Relaxed structures from a DFT study of Nb on Si's site in HfSiO4 (I41/amd)

They can include metastable forms and reference structures, such as a clean host or a free molecule. Learned potentials proposed many of the starting structures, and made any amorphous part.

A periodic cell (Hf16NbO64Si15, charge -4, atomic moments summing to 2.3 μB), relaxed in r2SCAN with forces of up to 0.27 eV/Å left:
96
Lattice="6.5812 -6.5812 5.9708 6.5812 6.5812 5.9708 -6.5812 -6.5812 5.9708" pbc="T T T"
O -1.242 -1.618 2.669
O 1.196 -1.616 2.653
Si -0.015 -1.638 3.731
Hf 3.125 1.648 3.729
O 3.306 -2.836 4.15
O 3.268 -0.423 4.142
O 0.003 -2.877 4.791
O 0.027 -0.482 4.861
Hf 0.138 -4.93 5.249
Si 3.268 -1.625 5.228
O 4.494 -5.215 5.396
O -4.371 -5.181 5.521
O -1.996 -4.938 5.663
O 2.189 -4.871 5.652
O 2.094 1.628 5.71
O 4.524 1.645 5.669
O 2.04 -1.605 6.284
O 4.45 -1.608 6.334
Si -3.266 -4.964 6.69
O 7.35 -3.631 6.711
Hf 6.587 -1.77 6.656
Hf -0.004 -1.638 6.718
Si 3.322 1.649 6.749
Hf 6.567 5.064 6.699
Si 3.655 -4.828 6.825
O 6.556 -6.142 7.024
O 0.027 -6.147 7.116
O -0.004 -3.712 7.147
O 6.576 0.414 7.149
O 6.59 2.877 7.144
O -3.288 -3.713 7.736
O -3.319 -6.158 7.795
O 3.172 -6.177 7.777
O 2.836 -3.656 7.821
O 3.315 0.427 7.821
O 3.321 2.88 7.81
Nb 6.001 -4.368 8.033
Hf -3.325 -8.222 8.211
Hf 3.264 -8.183 8.207
Si -0.052 -4.941 8.218
Hf 3.241 -1.698 8.206
Si 6.583 1.645 8.204
O -1.251 -8.151 8.56
O 1.184 -8.213 8.623
O 5.354 -1.872 8.645
O -1.247 -1.653 8.61
O 7.787 -1.651 8.624
O 1.187 -1.624 8.617
O 1.112 -5.003 9.342
O -1.289 -4.94 9.257
O 5.374 1.647 9.287
O 7.784 1.636 9.31
O 7.765 -4.878 9.431
Hf 3.226 -4.951 9.627
Si -0.064 -8.193 9.664
O 5.195 -5.162 9.688
Si -0.029 -1.671 9.685
Si 6.586 -1.678 9.704
Hf 3.327 1.615 9.709
Hf 9.875 1.619 9.736
O 3.244 -7.029 10.091
O 3.263 -2.905 10.143
O 9.867 -2.881 10.116
O 3.36 -0.495 10.07
O 9.787 -0.491 10.07
O 3.266 -9.46 10.157
O -0.187 -9.437 10.661
O 0.015 -0.455 10.729
O 6.568 -0.431 10.749
O -0.053 -7.008 10.764
O -0.026 -2.887 10.752
O 6.57 -2.845 10.825
Hf 0.041 -11.52 11.222
Si 3.287 -8.209 11.19
Hf 6.576 -4.968 11.193
Hf -0.024 -4.947 11.211
Si 3.286 -1.67 11.187
Si 9.851 -1.66 11.184
O 2.081 -4.947 11.617
O 4.598 -4.881 11.915
O 4.518 -8.205 12.251
O 2.101 -8.083 12.268
O 4.494 -1.656 12.267
O 8.636 -1.668 12.262
O 2.065 -1.633 12.255
O 11.066 -1.634 12.259
Si 3.259 -4.919 12.743
Hf 6.571 -1.654 12.677
O 6.655 -6.169 13.122
O 6.667 -3.678 13.128
O 3.21 -6.151 13.808
O 3.163 -3.682 13.798
Hf 3.255 -8.225 14.161
Si 6.61 -4.922 14.166
O 5.34 -4.925 15.14
O 7.833 -4.912 15.235

A periodic cell (Hf16NbO64Si15, charge -2, atomic moments summing to 0.8 μB), relaxed in r2SCAN with forces of up to 0.33 eV/Å left:
96
Lattice="6.5812 -6.5812 5.9708 6.5812 6.5812 5.9708 -6.5812 -6.5812 5.9708" pbc="T T T"
O 1.269 -1.853 2.592
O -1.114 -1.474 2.648
O 1.016 0.271 3.702
Hf 3.038 1.549 3.701
Si 0.143 -1.348 3.76
O 3.428 -0.508 4.105
O 3.335 -2.921 4.183
O 0.141 -2.752 4.777
Hf 0.042 -4.846 5.204
Si 3.313 -1.673 5.218
O 2.11 -4.958 5.65
O -4.447 -4.896 5.592
O -2.031 -4.935 5.636
O 4.545 -4.975 5.668
O 4.514 1.627 5.686
O 2.055 1.652 5.651
O 4.505 -1.652 6.32
O 2.076 -1.586 6.274
Si -3.257 -4.946 6.7
Si 3.325 -4.942 6.738
Hf -0.052 -1.663 6.721
Hf 6.581 -1.602 6.656
Si 3.284 1.656 6.715
Hf 6.63 4.923 6.722
O 6.799 -6.221 7.001
O 6.654 -3.601 6.95
O 0.008 -6.15 7.118
O 0.005 -3.734 7.108
O 6.555 2.849 7.112
O 6.578 0.433 7.151
O -3.35 -6.185 7.75
O 3.323 -6.14 7.835
O -3.298 -3.752 7.789
O 3.297 -3.708 7.788
O 3.28 0.446 7.812
O 3.299 2.876 7.8
Hf -3.287 -8.273 8.197
Hf 3.374 -8.205 8.227
Si -0.038 -4.945 8.21
Hf 3.29 -1.64 8.197
Si 6.593 1.664 8.208
Nb 6.877 -4.858 8.387
O -1.18 -8.221 8.565
O 1.269 -8.181 8.617
O -1.217 -1.679 8.637
O 1.239 -1.688 8.626
O 7.79 -1.655 8.622
O 5.36 -1.638 8.632
O -1.262 -4.931 9.27
O 1.193 -4.929 9.28
O 7.814 1.645 9.285
O 5.384 1.69 9.295
O 5.305 -4.822 9.486
Si 0.021 -8.203 9.654
Si 0.016 -1.659 9.691
Si 6.58 -1.617 9.711
Hf 9.892 1.611 9.723
Hf 3.311 1.659 9.693
Hf 3.268 -4.929 9.761
O 3.354 -9.424 10.099
O 3.29 -2.853 10.1
O 9.854 -2.9 10.123
O 9.9 -0.46 10.134
O 3.313 -0.418 10.117
O 3.307 -7.005 10.159
O -0.008 -9.432 10.69
O 0.023 -0.424 10.724
O -0.014 -6.998 10.754
O 0.005 -2.867 10.774
O 6.591 -2.828 10.795
O 6.605 -0.381 10.767
O 6.039 -7.109 11.052
Hf 0.034 -11.513 11.192
Si 3.304 -8.239 11.216
Hf 6.518 -5.047 11.24
Hf -0.075 -4.923 11.169
Si 9.894 -1.688 11.202
Si 3.318 -1.648 11.18
O 2.02 -4.944 11.634
O 4.441 -4.922 11.691
O 2.046 -8.209 12.241
O 2.106 -1.699 12.242
O 4.528 -1.65 12.257
O 11.114 -1.67 12.281
O 8.689 -1.64 12.288
O 4.422 -8.39 12.383
Si 3.224 -4.966 12.729
Hf 6.613 -1.643 12.666
O 6.588 -3.717 13.125
O 6.641 -6.188 13.204
O 3.249 -6.194 13.792
O 3.278 -3.759 13.809
Hf 3.278 -8.284 14.209
Si 6.599 -4.925 14.203
O 5.37 -4.947 15.268
O 7.82 -4.895 15.275

A periodic cell (Hf16NbO64Si15, charge -2, atomic moments summing to 0.8 μB), relaxed in r2SCAN with forces of up to 0.17 eV/Å left:
96
Lattice="6.5812 -6.5812 5.9708 6.5812 6.5812 5.9708 -6.5812 -6.5812 5.9708" pbc="T T T"
O 1.2 -1.635 2.671
O -1.226 -1.545 2.655
Si -0.016 -1.624 3.744
Hf 3.139 1.645 3.762
O 3.292 -2.837 4.162
O 3.283 -0.421 4.163
O -0.008 -2.857 4.812
O -0.042 -0.437 4.849
Si 3.274 -1.631 5.243
Hf 0.127 -4.927 5.284
O 4.579 -4.947 5.545
O -4.448 -4.935 5.58
O -2.033 -4.93 5.685
O 2.208 -4.929 5.69
O 4.516 1.645 5.673
O 2.089 1.65 5.746
O 4.486 -1.656 6.324
O 2.049 -1.592 6.298
Si -3.288 -4.935 6.724
Hf -0.013 -1.644 6.715
Hf 6.572 -1.624 6.669
Hf 6.573 4.917 6.668
Si 3.326 1.645 6.773
O 6.724 -6.259 6.888
Si 3.586 -4.947 6.916
O 6.719 -3.62 6.875
O 0.008 -6.141 7.143
O 0.006 -3.716 7.145
O 6.57 0.43 7.177
O 6.576 2.861 7.17
O -3.356 -6.156 7.794
O 2.977 -6.229 7.82
O -3.365 -3.715 7.794
O 3.016 -3.651 7.829
O 3.341 0.424 7.842
O 3.342 2.866 7.841
Nb 6.122 -4.931 8.094
Hf -3.323 -8.225 8.227
Hf 3.253 -8.201 8.228
Si -0.054 -4.929 8.232
Hf 3.252 -1.671 8.236
Si 6.59 1.649 8.251
O -1.249 -8.163 8.6
O 1.188 -8.209 8.619
O -1.252 -1.695 8.606
O 1.186 -1.662 8.61
O 5.351 -1.748 8.643
O 7.774 -1.655 8.63
O -1.294 -4.934 9.273
O 5.383 1.654 9.328
O 7.797 1.657 9.344
O 1.113 -4.925 9.359
O 7.737 -4.94 9.492
Si -0.037 -8.189 9.669
Hf 3.211 -4.934 9.706
Si -0.033 -1.68 9.668
Si 6.571 -1.653 9.719
Hf 3.346 1.649 9.732
O 5.203 -4.776 9.752
Hf 9.874 1.644 9.794
O 3.295 -9.424 10.136
O 3.283 -6.992 10.146
O 9.859 -2.871 10.132
O 9.861 -0.455 10.138
O 3.294 -0.436 10.14
O 3.228 -2.866 10.154
O -0.034 -9.429 10.674
O -0.015 -0.443 10.678
O -0.038 -6.998 10.783
O -0.037 -2.872 10.781
O 6.577 -0.408 10.775
O 6.599 -2.813 10.851
Hf 0.067 -11.519 11.076
Si 3.286 -8.208 11.212
Hf -0.038 -4.934 11.209
Si 3.277 -1.652 11.215
Si 9.853 -1.662 11.214
Hf 6.575 -4.92 11.278
O 2.042 -4.939 11.659
O 4.536 -4.994 11.898
O 2.058 -8.183 12.267
O 4.488 -8.224 12.298
O 2.061 -1.674 12.284
O 8.638 -1.698 12.282
O 4.494 -1.649 12.285
O 11.07 -1.634 12.288
Hf 6.574 -1.63 12.687
Si 3.231 -4.947 12.783
O 6.635 -6.177 13.142
O 6.612 -3.691 13.142
O 3.202 -3.707 13.835
O 3.17 -6.168 13.854
Hf 3.255 -8.229 14.203
Si 6.599 -4.936 14.172
O 5.369 -4.945 15.213
O 7.834 -4.929 15.231

A periodic cell (Hf16NbO64Si15, charge -3, atomic moments summing to 1.6 μB), relaxed in r2SCAN with forces of up to 0.37 eV/Å left:
96
Lattice="6.5812 -6.5812 5.9708 6.5812 6.5812 5.9708 -6.5812 -6.5812 5.9708" pbc="T T T"
O 1.137 -1.369 2.635
O -1.294 -1.668 2.706
Si -0.044 -1.646 3.731
Hf 3.339 1.665 3.811
O 3.059 -2.76 4.017
O 3.326 -0.397 4.168
O 0.053 -2.895 4.767
O 0.003 -0.484 4.864
Hf 0.119 -4.974 5.241
Si 3.275 -1.653 5.193
O 4.422 -4.351 5.351
O -4.454 -4.9 5.62
O 2.215 -5.094 5.674
O -2.005 -4.962 5.657
O 4.545 1.663 5.673
O 2.109 1.635 5.752
O 4.509 -1.67 6.248
O 2.094 -1.69 6.311
O 5.227 -5.99 6.671
Si 3.655 -5.091 6.677
Si -3.247 -4.905 6.702
Hf 0.019 -1.662 6.71
Hf 6.588 -1.744 6.684
Hf 6.457 5.174 6.682
Si 3.341 1.61 6.774
O 6.598 -3.716 7.02
O 0.02 -6.175 7.136
O 0.071 -3.748 7.106
O 6.605 0.423 7.137
O 6.633 2.893 7.153
O -3.372 -6.125 7.781
O 3.491 -3.826 7.783
O -3.233 -3.698 7.787
O 3.365 0.363 7.81
O 3.14 -6.212 7.855
O 3.307 2.814 7.86
Nb 6.864 -5.512 7.979
Hf -3.355 -8.198 8.172
Hf 3.241 -8.24 8.227
Si 0.054 -4.95 8.213
Hf 3.326 -1.745 8.18
Si 6.588 1.656 8.199
O -1.268 -8.207 8.613
O 1.171 -8.229 8.586
O -1.19 -1.668 8.581
O 1.245 -1.698 8.606
O 5.374 -1.664 8.6
O 7.82 -1.667 8.65
O -1.192 -4.943 9.253
O 1.244 -4.91 9.302
O 5.384 1.633 9.298
O 7.798 1.619 9.309
O 5.389 -5.119 9.394
O 7.949 -4.899 9.504
Si -0.031 -8.184 9.677
Hf 3.387 -4.989 9.675
Si 0.017 -1.678 9.675
Si 6.577 -1.672 9.687
Hf 3.301 1.612 9.724
Hf 9.871 1.702 9.7
O 3.271 -9.469 10.134
O 3.3 -2.888 10.101
O 9.88 -2.844 10.101
O 3.284 -0.462 10.113
O 9.945 -0.424 10.136
O 3.247 -7.044 10.15
O 0.043 -9.403 10.715
O -0.024 -2.888 10.732
O 0.003 -0.439 10.711
O -0.003 -6.974 10.753
O 6.527 -2.868 10.78
O 6.565 -0.45 10.767
Hf -0.097 -11.495 11.223
Si 3.286 -8.259 11.209
Hf 6.601 -4.951 11.152
Hf 0.048 -4.908 11.218
Si 3.253 -1.675 11.186
Si 9.833 -1.654 11.196
O 2.093 -4.943 11.608
O 4.533 -4.942 11.67
O 8.586 -1.675 12.23
O 4.527 -8.257 12.257
O 2.092 -8.242 12.302
O 10.986 -1.806 12.311
O 2.044 -1.671 12.265
O 4.474 -1.65 12.267
Si 3.293 -4.944 12.694
Hf 6.547 -1.67 12.674
O 6.636 -6.189 13.094
O 6.586 -3.725 13.101
O 3.266 -6.173 13.754
O 3.254 -3.709 13.752
Hf 3.301 -8.226 14.187
Si 6.607 -4.963 14.16
O 5.334 -4.998 15.147
O 7.818 -4.96 15.234

A periodic cell (Hf16NbO64Si15, charge -3, atomic moments summing to 1.5 μB), relaxed in r2SCAN with forces of up to 0.28 eV/Å left:
96
Lattice="6.5812 -6.5812 5.9708 6.5812 6.5812 5.9708 -6.5812 -6.5812 5.9708" pbc="T T T"
O -1.214 -1.649 2.655
O 1.224 -1.631 2.679
Si -0.001 -1.651 3.74
Hf 3.217 1.628 3.765
O 3.394 -0.436 4.101
O 3.21 -2.85 4.19
O 0.057 -2.87 4.82
O -0.11 -0.432 4.8
Hf 0.04 -4.961 5.242
Si 3.25 -1.597 5.231
O 2.089 -5.143 5.594
O -4.483 -4.918 5.615
O -2.067 -4.964 5.654
O 4.465 -4.875 5.691
O 2.131 1.645 5.721
O 4.546 1.622 5.678
O 2.008 -1.233 6.185
O 4.479 -1.678 6.297
Si -3.298 -4.95 6.721
Hf 0.049 -1.664 6.721
Hf 6.582 -1.698 6.695
Hf 6.596 4.953 6.681
Si 3.247 -4.757 6.834
Si 3.349 1.611 6.778
O 6.709 -6.235 6.996
O 6.605 -3.671 6.99
O -0.127 -3.748 7.125
O 6.588 0.415 7.143
O 6.586 2.857 7.148
O 0.006 -6.164 7.152
O 2.438 -3.377 7.171
O -3.314 -6.179 7.776
O 3.181 -6.117 7.812
O -3.316 -3.741 7.811
O 3.329 2.86 7.825
O 3.363 0.399 7.86
Hf -3.295 -8.234 8.224
Hf 3.29 -8.189 8.209
Si -0.009 -4.936 8.233
O 4.323 -4.002 8.213
Hf 3.316 -1.834 8.166
Si 6.589 1.632 8.212
Nb 6.056 -5.004 8.442
O -1.215 -8.217 8.613
O 1.226 -8.205 8.616
O -1.219 -1.708 8.621
O 1.216 -1.624 8.605
O 5.384 -1.607 8.63
O 7.824 -1.668 8.651
O -1.231 -4.954 9.305
O 1.208 -4.917 9.316
O 7.811 1.63 9.281
O 5.393 1.65 9.317
O 7.795 -5.014 9.455
Si 0.004 -8.211 9.683
Si 0.005 -1.663 9.68
Si 6.589 -1.671 9.707
Hf 3.303 1.602 9.714
Hf 3.403 -4.984 9.823
Hf 9.866 1.624 9.797
O 3.302 -9.468 10.125
O 3.298 -7.056 10.139
O 3.232 -2.878 10.13
O 9.883 -2.882 10.143
O 9.917 -0.469 10.11
O 3.283 -0.433 10.17
O 0.017 -9.44 10.713
O -0.026 -0.443 10.726
O 0.006 -7.012 10.778
O 0.011 -2.869 10.776
O 6.589 -2.842 10.841
O 6.578 -0.443 10.786
Si 3.307 -8.271 11.213
Hf 0.01 -4.943 11.197
Si 3.283 -1.662 11.202
Si 9.877 -1.658 11.207
Hf 0.007 -11.512 11.259
Hf 6.629 -4.941 11.253
O 2.065 -4.958 11.687
O 4.506 -4.936 11.678
O 4.52 -8.26 12.289
O 2.089 -8.236 12.285
O 2.085 -1.7 12.295
O 4.506 -1.682 12.277
O 8.657 -1.667 12.278
O 11.082 -1.637 12.292
Hf 6.581 -1.649 12.692
Si 3.285 -4.948 12.753
O 6.513 -6.176 13.162
O 6.573 -3.708 13.176
O 3.299 -6.18 13.805
O 3.295 -3.727 13.82
Hf 3.302 -8.253 14.193
Si 6.563 -4.95 14.227
O 7.809 -4.958 15.263
O 5.351 -4.934 15.309

A periodic cell (Hf16NbO64Si15, charge -3, atomic moments summing to 2.9 μB), relaxed in r2SCAN with forces of up to 0.33 eV/Å left:
96
Lattice="6.5812 -6.5812 5.9708 6.5812 6.5812 5.9708 -6.5812 -6.5812 5.9708" pbc="T T T"
O -1.229 -1.682 2.676
O 1.215 -1.614 2.681
Si -0.007 -1.636 3.75
Hf 3.216 1.63 3.772
O 3.401 -0.439 4.104
O 3.201 -2.85 4.18
O 0.073 -2.88 4.815
O -0.077 -0.48 4.885
Hf 0.037 -4.962 5.229
Si 3.26 -1.601 5.231
O 2.08 -5.156 5.567
O -4.474 -4.946 5.616
O -2.067 -4.971 5.653
O 4.452 -4.852 5.691
O 4.551 1.624 5.688
O 2.148 1.645 5.758
O 2.043 -1.222 6.214
O 4.49 -1.7 6.295
Si -3.295 -4.953 6.726
Hf 0.068 -1.681 6.73
Hf 6.592 -1.703 6.685
Hf 6.588 4.985 6.702
Si 3.213 -4.752 6.805
Si 3.371 1.61 6.801
O 6.642 -6.216 7.013
O 6.697 -3.653 6.955
O 0 -6.176 7.15
O -0.149 -3.761 7.123
O 2.399 -3.376 7.147
O 6.589 0.422 7.136
O 6.586 2.863 7.148
O -3.302 -6.177 7.785
O 3.139 -6.093 7.817
O -3.306 -3.74 7.809
O 3.343 2.861 7.838
O 3.389 0.395 7.872
Hf -3.3 -8.232 8.223
Hf 3.288 -8.199 8.208
Si -0.038 -4.949 8.222
O 4.244 -3.966 8.237
Hf 3.305 -1.838 8.16
Si 6.596 1.636 8.209
Nb 6.004 -4.91 8.481
O -1.218 -8.217 8.602
O 1.222 -8.211 8.608
O -1.213 -1.703 8.624
O 1.218 -1.623 8.617
O 5.391 -1.619 8.628
O 7.833 -1.657 8.651
O -1.234 -4.96 9.313
O 1.183 -4.922 9.308
O 5.403 1.645 9.32
O 7.825 1.625 9.265
O 7.829 -5.011 9.489
Si 0 -8.208 9.676
Si 0.006 -1.661 9.691
Si 6.598 -1.671 9.704
Hf 3.308 1.594 9.723
Hf 3.257 -4.997 9.782
Hf 9.877 1.626 9.776
O 3.296 -9.475 10.132
O 3.271 -7.064 10.13
O 3.186 -2.884 10.139
O 9.891 -2.877 10.145
O 9.924 -0.463 10.101
O 3.289 -0.445 10.162
O 0.005 -9.436 10.703
O -0.018 -0.441 10.742
O 0.009 -7.005 10.767
O 0.009 -2.87 10.781
O 6.588 -2.856 10.829
O 6.579 -0.45 10.789
Si 3.308 -8.273 11.213
Hf -0.003 -4.937 11.214
Si 3.269 -1.667 11.204
Si 9.878 -1.65 11.204
Hf 0.009 -11.509 11.282
Hf 6.705 -4.98 11.28
O 4.518 -4.933 11.589
O 2.069 -4.964 11.676
O 4.525 -8.268 12.285
O 2.097 -8.224 12.287
O 2.077 -1.679 12.305
O 4.501 -1.687 12.269
O 8.656 -1.666 12.273
O 11.076 -1.623 12.3
Si 3.325 -4.946 12.711
Hf 6.576 -1.661 12.685
O 6.531 -6.178 13.172
O 6.583 -3.719 13.168
O 3.34 -6.173 13.772
O 3.322 -3.728 13.787
Hf 3.312 -8.249 14.186
Si 6.575 -4.951 14.235
O 7.82 -4.957 15.269
O 5.358 -4.933 15.31

A periodic cell (Hf16NbO64Si15, charge -4, atomic moments summing to 0.8 μB), relaxed in r2SCAN with forces of up to 0.16 eV/Å left:
96
Lattice="6.5812 -6.5812 5.9708 6.5812 6.5812 5.9708 -6.5812 -6.5812 5.9708" pbc="T T T"
O -1.264 -1.81 2.582
O 1.121 -1.446 2.64
Si -0.13 -1.303 3.767
Hf 3.255 1.661 3.805
O 3.222 -2.829 4.122
O 3.295 -0.42 4.195
O -0.147 -2.735 4.767
O 0.631 -0.539 5.097
Hf -0.039 -4.823 5.201
Si 3.281 -1.653 5.247
O -4.524 -4.997 5.63
O 2.032 -4.905 5.624
O 4.439 -4.861 5.585
O -2.104 -4.947 5.658
O 4.557 1.648 5.663
O 2.138 1.702 5.743
O 4.541 -1.638 6.267
O 2.179 -1.829 6.424
Hf 6.592 -1.599 6.636
Si 3.258 -4.951 6.702
Si -3.334 -4.933 6.732
Hf 0.071 -1.645 6.711
Hf 6.523 4.977 6.721
Si 3.36 1.627 6.762
O 6.325 -6.188 6.934
O 6.643 -3.574 6.883
O -0.012 -6.134 7.109
O -0.011 -3.722 7.099
O 6.554 2.883 7.126
O 6.534 0.436 7.172
O 3.255 -6.235 7.679
O -3.338 -6.137 7.817
O -3.335 -3.683 7.755
O 3.294 -3.748 7.78
O 3.333 0.389 7.817
O 3.318 2.83 7.85
Hf -3.382 -8.19 8.224
Hf 3.29 -8.249 8.197
Si 0.005 -4.931 8.215
Hf 3.321 -1.72 8.241
Si 6.553 1.685 8.2
Nb 6.234 -4.782 8.38
O 1.172 -8.205 8.557
O -1.28 -8.145 8.602
O -1.241 -1.696 8.623
O 1.224 -1.691 8.63
O 5.386 -1.631 8.614
O 7.816 -1.613 8.627
O -1.259 -4.91 9.241
O 1.193 -4.909 9.3
O 5.343 1.663 9.299
O 7.773 1.713 9.281
O 7.871 -4.889 9.499
Si -0.034 -8.175 9.638
Hf 3.827 -5.017 9.589
Si -0.011 -1.657 9.679
Si 6.595 -1.594 9.704
Hf 3.265 1.62 9.721
Hf 9.852 1.675 9.692
O 5.596 -6.35 9.765
O 3.189 -7.083 10.042
O 3.338 -2.889 10.112
O 9.867 -2.833 10.081
O 3.267 -0.454 10.129
O 9.85 -0.401 10.128
O 3.246 -9.499 10.169
O -0.015 -9.413 10.65
O -0.006 -6.982 10.747
O -0.001 -0.408 10.681
O -0.02 -2.845 10.778
O 6.613 -2.777 10.811
O 6.563 -0.348 10.75
Hf -0.032 -11.501 11.203
Si 3.289 -8.223 11.173
Hf 6.617 -5.039 11.159
Hf 0.069 -4.902 11.158
Si 3.274 -1.687 11.193
Si 9.839 -1.643 11.175
O 4.498 -4.933 11.655
O 1.96 -4.944 11.79
O 4.518 -8.153 12.243
O 8.63 -1.666 12.246
O 11.053 -1.707 12.228
O 2.092 -8.172 12.269
O 2.05 -1.665 12.27
O 4.476 -1.624 12.279
Si 3.265 -4.917 12.692
Hf 6.556 -1.635 12.657
O 6.551 -3.697 13.133
O 6.504 -6.2 13.225
O 3.303 -6.123 13.804
O 3.286 -3.688 13.779
Hf 3.294 -8.206 14.156
Si 6.553 -4.917 14.191
O 7.795 -4.927 15.246
O 5.336 -4.885 15.273

A periodic cell (Hf16NbO64Si15, charge -4, atomic moments summing to 0.8 μB), relaxed in r2SCAN with forces of up to 0.39 eV/Å left:
96
Lattice="6.5812 -6.5812 5.9708 6.5812 6.5812 5.9708 -6.5812 -6.5812 5.9708" pbc="T T T"
O 1.201 -1.665 2.692
O -1.221 -1.639 2.651
Hf 3.003 1.694 3.686
Si -0.035 -1.661 3.775
O 1.247 0.682 3.844
O 3.446 -0.434 4.131
O 3.294 -2.856 4.171
O 0.03 -2.918 4.803
O -0.343 -0.58 4.961
Si 3.301 -1.611 5.216
Hf 0.02 -5.056 5.279
O -2.061 -4.961 5.646
O -4.459 -4.949 5.605
O 4.513 -4.892 5.646
O 2.099 -4.919 5.691
O 2.102 1.856 5.728
O 4.582 1.679 5.797
O 2.069 -1.596 6.271
O 4.5 -1.629 6.309
Si -3.274 -4.906 6.715
Hf -0.02 -1.682 6.721
Hf 6.588 -1.636 6.652
Hf 6.582 4.965 6.698
Si 3.325 -4.923 6.752
O 6.779 -3.649 6.844
Si 3.314 1.7 6.764
O 6.548 -6.217 6.918
O -0.017 -3.709 7.171
O 6.602 0.42 7.15
O 6.616 2.86 7.186
O -0.028 -6.116 7.254
O -3.193 -3.657 7.728
O -3.384 -6.123 7.786
O 3.322 -6.149 7.809
O 3.317 -3.712 7.827
O 3.274 0.444 7.81
O 3.325 2.882 7.885
Hf -3.299 -8.193 8.236
Hf 3.292 -8.209 8.225
Hf 3.369 -1.645 8.219
Si 6.6 1.621 8.24
Si -0.05 -4.885 8.293
Nb 6.91 -4.872 8.407
O -1.232 -8.166 8.584
O 1.249 -8.158 8.636
O 5.41 -1.826 8.576
O -1.196 -1.665 8.624
O 1.27 -1.727 8.619
O 7.829 -1.616 8.601
O 1.207 -4.891 9.325
O 5.364 1.615 9.29
O 7.816 1.625 9.317
O -1.263 -4.876 9.359
Si 6.714 -2.615 9.358
O 5.281 -5.009 9.517
Si -0.015 -8.172 9.643
Si 0.039 -1.676 9.672
Hf 3.316 1.645 9.721
Hf 9.864 1.659 9.747
Hf 3.303 -4.933 9.788
O 3.289 -7.007 10.133
O 9.864 -2.818 10.097
O 3.314 -0.438 10.106
O 3.323 -9.437 10.158
O 3.311 -2.86 10.162
O 9.907 -0.398 10.163
O -0.057 -9.416 10.647
O 0.049 -0.429 10.669
O -0.015 -6.98 10.76
O 0.009 -2.855 10.797
O 6.63 -0.382 10.94
O 6.409 -2.818 10.957
Hf 0.013 -11.515 11.179
Si 3.302 -8.21 11.215
Hf 6.548 -4.984 11.237
Hf -0.049 -4.917 11.224
Si 3.292 -1.629 11.212
Si 9.871 -1.637 11.204
O 4.458 -4.963 11.747
O 2.038 -4.929 11.657
O 2.06 -8.158 12.239
O 4.458 -8.238 12.347
O 8.686 -1.655 12.306
O 11.094 -1.674 12.268
O 2.058 -1.641 12.267
O 4.451 -1.582 12.331
Hf 6.567 -1.56 12.599
Si 3.228 -4.923 12.76
O 6.647 -6.184 13.168
O 6.573 -3.697 13.17
O 3.239 -6.137 13.832
O 3.239 -3.695 13.819
Hf 3.268 -8.215 14.194
Si 6.593 -4.927 14.197
O 5.35 -4.958 15.252
O 7.818 -4.917 15.271

A periodic cell (Hf16NbO64Si15, charge -4, atomic moments summing to 2.2 μB), relaxed in r2SCAN with forces of up to 0.38 eV/Å left:
96
Lattice="6.5812 -6.5812 5.9708 6.5812 6.5812 5.9708 -6.5812 -6.5812 5.9708" pbc="T T T"
O -1.268 -1.778 2.58
O 1.12 -1.444 2.659
Si -0.145 -1.287 3.767
Hf 3.203 1.651 3.764
O 3.242 -2.845 4.127
O 3.269 -0.427 4.186
O -0.154 -2.732 4.761
O 0.589 -0.52 5.093
Hf -0.031 -4.885 5.187
Si 3.28 -1.66 5.239
O -4.498 -4.965 5.622
O -2.087 -4.955 5.638
O 4.457 -4.931 5.577
O 2.051 -4.889 5.675
O 4.552 1.646 5.665
O 2.123 1.704 5.7
O 4.539 -1.605 6.253
O 2.177 -1.874 6.415
Hf 6.588 -1.605 6.643
Si 3.303 -4.964 6.717
Si -3.309 -4.938 6.721
Hf 0.053 -1.66 6.703
Si 3.338 1.633 6.737
Hf 6.538 5.042 6.725
O 6.618 -3.573 6.885
O 6.473 -6.139 6.957
O -0.005 -6.126 7.095
O -0.024 -3.729 7.087
O 6.603 0.469 7.129
O 6.612 2.893 7.12
O 3.286 -6.214 7.739
O -3.302 -6.146 7.798
O 3.565 -3.774 7.801
O -3.308 -3.699 7.761
O 3.284 0.399 7.797
O 3.303 2.836 7.827
Hf 3.285 -8.252 8.19
Hf -3.384 -8.19 8.226
Si 0.018 -4.926 8.206
Hf 3.318 -1.689 8.234
Si 6.574 1.691 8.193
Nb 6.047 -4.651 8.46
O 1.177 -8.187 8.563
O -1.286 -8.139 8.608
O -1.252 -1.697 8.621
O 1.215 -1.7 8.616
O 7.808 -1.607 8.61
O 5.335 -1.506 8.604
O -1.22 -4.92 9.263
O 1.25 -4.884 9.254
O 5.347 1.65 9.269
O 7.772 1.696 9.307
O 7.834 -4.963 9.398
Si -0.035 -8.171 9.638
Hf 3.608 -5.032 9.722
Si 6.563 -1.763 9.674
Si -0.018 -1.661 9.672
Hf 3.268 1.62 9.704
Hf 9.86 1.66 9.708
O 5.542 -6.282 9.756
O 3.264 -9.5 10.148
O 3.15 -7.093 10.074
O 3.275 -2.872 10.112
O 9.844 -2.842 10.089
O 3.248 -0.44 10.13
O 9.841 -0.409 10.123
O -0.012 -9.412 10.643
O 0.016 -6.971 10.742
O -0.008 -0.413 10.676
O 6.553 -0.44 10.736
O -0.008 -2.851 10.768
O 6.7 -2.814 10.926
Hf -0.008 -11.503 11.231
Si 3.282 -8.251 11.182
Hf 6.607 -5.016 11.172
Hf 0.044 -4.891 11.162
Si 3.26 -1.67 11.196
Si 9.844 -1.642 11.177
O 2.051 -4.938 11.655
O 4.506 -4.934 11.696
O 4.508 -8.154 12.245
O 11.071 -1.678 12.221
O 2.088 -8.211 12.272
O 2.049 -1.648 12.282
O 4.47 -1.649 12.273
O 8.662 -1.635 12.279
Si 3.256 -4.917 12.711
Hf 6.564 -1.63 12.657
O 6.516 -6.197 13.218
O 6.558 -3.698 13.165
O 3.259 -6.127 13.801
O 3.241 -3.694 13.786
Hf 3.269 -8.219 14.167
Si 6.554 -4.927 14.204
O 5.324 -4.901 15.264
O 7.795 -4.937 15.259
